Simulation summary

Q: What does DFT (PBE) give for gamma-Ni?
A: The elastic constant C12 is 161.6 GPa, the elastic constant C44 is 131.9 GPa and the largest spin moment on one atom is 0.658 μB.
As measured, it has a C12 of 154.9 GPa (single crystal, 300 K), a C44 of 120.1 GPa (single crystal, 303 K, rectangular parallelepiped resonance) and an ordered moment of 0.6 μB (fcc, for Ni, 0 K, neutron diffraction).